Calculations on orthorhombic Co2TiTa in Pmmm (Pmmm order) with SOGGA (remark: doubtful) yield an atomic volume of 13.3 A^3/atom.

With PET-OMat-S (machine-learned potential), we obtain for CsKGe2H6 in Pm an atomic volume of 20.3 A^3/atom.

With r²SCAN, we obtain for orthorhombic CuBaSO in Pmmm (-1.5% uniaxial strain along [001]) an atomic volume of 20.1 A^3/atom.

Calculations on Be4Mg2SeTe5 in Cm with r²SCAN yield an atomic volume of 25.1 A^3/atom.

Calculations on triclinic C6H4S4 in P-1 (at 1 GPa) with rVV10 yield an atomic volume of 13.3 A^3/atom. Experimentally, C6H4S4 (P-1) at ambient pressure has a volume of 14.46 Å³/atom (100 K, diffraction).

With r²SCAN, we obtain for tetragonal AlCr8 in I4/mmm an atomic volume of 11.5 A^3/atom.

Calculations on SnGe in F-43m with PET-OMAD-S (machine-learned potential) yield an atomic volume of 28.5 A^3/atom.

Calculations on hexagonal AlGaHf6 in P-6m2 with MACE-MPA-0 (machine-learned potential) yield an atomic volume of 20.2 A^3/atom.

With GGA-PBEsol, we obtain for tetragonal Nb2ZrCaO8 in I-4m2 an atomic volume of 13.7 A^3/atom.

With SevenNet-0+D3(BJ) (machine-learned potential), we obtain for monoclinic ZrHf3O8 in Pm an atomic volume of 10.0 A^3/atom.

Calculations on trigonal Sn3Br4I2 in P-3m1 (-1% biaxial strain in the (0001) plane) with rev-vdW-DF2 yield an atomic volume of 36.1 A^3/atom.

Calculations on orthorhombic NiPt2Rh3Fe2 in Amm2 with GGA-PBEsol yield an atomic volume of 13.0 A^3/atom.

With PET-MAD-S 1.6 (machine-learned potential), we obtain for monoclinic HfHg3Se2Br6 in P2_1/c an atomic volume of 30.9 A^3/atom.

Calculations on monoclinic Cs2N2F in C2/m with GGA-PBEsol yield an atomic volume of 25.0 A^3/atom.

Calculations on cubic InMoF6 in Fm-3m with r²SCAN yield an atomic volume of 17.5 A^3/atom.

Calculations on tetragonal Ta4P5 in I4/m with r²SCAN yield an atomic volume of 17.0 A^3/atom.

Calculations on tetragonal YSc4N5 in I4/m with MACE-MPA-0 (machine-learned potential) yield an atomic volume of 12.2 A^3/atom.

With EAM (force field), we obtain for tetragonal CuPdZr2 in P4/mmm (+2% uniaxial strain along [110]) (remark: doubtful: it relaxed to a cell whose proportions differ from the given one's by over 8%) an atomic volume of 18.1 A^3/atom.

With HSE03, we obtain for Ba6MgHg in I4/mmm an atomic volume of 53.4 A^3/atom.

Calculations on tetragonal BiCuTe2 in I-42d with GGA-PBEsol yield an atomic volume of 32.9 A^3/atom.

Calculations on tetragonal Hg3MgTe4 in P-4m2 with PET-OMat-S (machine-learned potential) yield an atomic volume of 36.3 A^3/atom.

Calculations on monoclinic LiPO2 in P2_1/m with rev-vdW-DF2 yield an atomic volume of 11.7 A^3/atom.

Calculations on SnGeSi8 in Imm2 with GFN1-xTB (tight binding) yield an atomic volume of 23.0 A^3/atom.

Calculations on orthorhombic SnCoCuSe4 in Imma (+2% biaxial strain in the (001) plane) with GGA-PBEsol yield an atomic volume of 20.7 A^3/atom.